compound, symmetry, case, method, calculated minimum direct energy gap [eV], measured
orthorhombic ordered In0.75Al0.25P, Amm2, under uniaxial strain of +1% in the [010] direction, HSE06@PBE, 1.584, "In0.75Al0.25P (alloy, P63mc): band gap 2.05 eV (nanostructure, 300 K, cathodoluminescence)"